1. VTe (Cmcm): MACE-MPA-0+D3(BJ) (machine-learned potential) volume 20.3 Å3/atom [experiment: VTe (P63/mmc): volume = 20.61 Å³/atom (diffraction)]
2. ordered Zr3Co2Si1.5Ge1.5 (Amm2): DFT (PBEsol) volume 15.6 Å3/atom
3. ZrPt2S6 (C2/m), uniaxially strained by -0.5% along [010]: PET-OMAD-S+D3(BJ) (machine-learned potential) (remark: doubtful: it relaxed to a cell whose proportions differ from the given one's by over 8%) volume 17.7 Å3/atom
4. RuNi5Cu4 (P4/mmm): DFT (PBEsol) volume 11.1 Å3/atom
5. YAgGa (C2/m): HSE12s+SOC volume 21.4 Å3/atom
6. ordered Ti1.5Zr0.5BiP (P-6m2), under 10 GPa pressure: MACE-MPA-0 (machine-learned potential) volume 18.2 Å3/atom
7. Xe (P63/mmc), under 2 GPa pressure: r2SCAN+D3(BJ) volume 46.9 Å3/atom
8. ScCo2C (P6222), under 2.5 GPa pressure: DFT (r2SCAN) volume 11.1 Å3/atom